Q: What does r²SCAN give for Ta4Ga2N in P4/mmm?
A: The volume is 15 Å³/atom.

Task: estimate the r²SCAN result for Ba(BF4)2 in Pnn2.
Answer: volume 17 Å³/atom
When Ba(BF4)2 (C2/m) is measured, the volume is 12.61 Å³/atom (200 K, diffraction).

Q: What does r²SCAN give for Mn4Fe10AlB4 in P-4m2?
A: The volume is 10 Å³/atom.

Q: What does r²SCAN give for Re2Si in P-62m?
A: The volume is 14 Å³/atom.

Q: What does r²SCAN give for TiTa2GeCN in P63mc?
A: The volume is 13 Å³/atom.

Task: estimate the r²SCAN result for LiGe2N3 in Cmc21.
Answer: volume 11 Å³/atom

Q: What does r²SCAN give for ZnSiTeO6 in P312?
A: The volume is 10 Å³/atom.

Task: estimate the r2SCAN+rVV10 result for YCuSn in P63mc.
Answer: volume 21 Å³/atom

Q: What does r²SCAN give for TaRu4Al3 in P4/mmm?
A: The volume is 14 Å³/atom.

Q: What does r²SCAN give for Na3CuTa4O12 in P-4m2?
A: The volume is 11 Å³/atom.

Task: estimate the r²SCAN result for Zr9O10 in C2.
Answer: volume 12 Å³/atom

Q: What does r²SCAN give for DyCu2Si2 in I4/mmm?
A: The volume is 15 Å³/atom.